Simulation summary

compound, symmetry, method, bulk modulus [GPa], measured
B1 NaF, -, PBE0, 50, "bulk modulus 46.4 GPa (300 K, Birch equation fit, diamond anvil X-ray diffraction)"
scheelite-type BaWO4, I41/a, PBE+D3, 60, "bulk modulus 52 GPa (scheelite, 300 K, powder x-ray diffraction under pressure)"
baddeleyite (ZrO2), -, "r²SCAN+D4, Reuss's bound, as under hydrostatic pressure", 162, "bulk modulus 210 GPa (ZrO2 type, 7-coordinated)"
B2 AlCo, "Pm-3m, no. 221", HSEsol, 136, bulk modulus 162 GPa (CsCl type)